Calculated properties

PBE run on TaNb2C3 (Immm), -3.6% (100) biaxial strain, out-of-plane dimension fixed finished: calculated bandgap = 0.00 eV
PBE+D3(BJ) run on CdI2-type hafnium disulfide, +1% strain applied along the [1-100] axis (remark: doubtful) finished: electron band mass = 0.55 m_e
r2SCAN run on Mg2YNbO6 (Cc) (remark: doubtful) finished: electron band mass = 4.49 m_e
PET-MAD-S 1.6 (machine-learned potential) run on Cu2O (cuprous oxide) (Pn-3m), +2.4% (110) biaxial strain, out-of-plane dimension fixed finished: energy relative to the unstrained structure = 11.39 meV atom⁻¹, average in-plane stress (σ_xx + σ_yy)/2 (tensile > 0) = 5.683 GPa
PBE run on NaLi3C2O6 (C2/m) (remark: doubtful) finished: directionally averaged hole effective mass (harmonic mean) = 2.715 m_e
r2SCAN run on Ta2Nb4CN2 (C2), +0.5% strain applied along the [001] axis finished: average volume per atom = 13.6 Å³ per atom
r2SCAN run on monoclinic silver carbonate finished: average volume per atom = 12.5 Å³ per atom; vs measured: volume = 12.57 Å³/atom (diffraction)
PBEsol run on EuSn3 (P4/mmm) finished: E_form = -0.60 eV atom⁻¹; vs measured: EuSn3 (AuCu3 type, Pm-3m): formation enthalpy = -50.48 kcal/mol
HSE06@PBE run on ordered Ge0.5Si0.5O2 (P2_1), (001) plane strained biaxially by -1% finished: calculated bandgap = 6.10 eV
PBE run on MoFe2Al (I4/mmm), -3% biaxial strain in the (001) plane finished: net magnetization = 0.00 Bohr magnetons per atom
PBE run on perovskite thallium manganese fluoride, +0.75% strain applied along the [001] axis finished: largest atomic spin magnetic moment = 4.409 Bohr magnetons, energy relative to the unstrained structure = 0.085 meV atom⁻¹, σ (uniaxial, tension positive) = 0.528 GPa; vs measured: unstrained TlMnF3 (Pm-3m): ordered moment = 4.9 μB (for Mn, neutron powder diffraction)
LDA run on 8H-silicon carbide finished: electron band mass = 0.38 m_e; vs measured: SiC (phase not stated): electron mass = 0.6 m_e (mean value)
PBE run on Mg2TlAl (F-43m) finished: average volume per atom = 23.1 Å³ per atom
MS2 run on CuBiF4 (R-3m) finished: average volume per atom = 13.9 Å³ per atom
PBE+U run on Li2BiNbO6 (R-3) finished: average volume per atom = 11.9 Å³ per atom
revTPSS run on AgF2H (R-3m) finished: calculated bandgap = 1.66 eV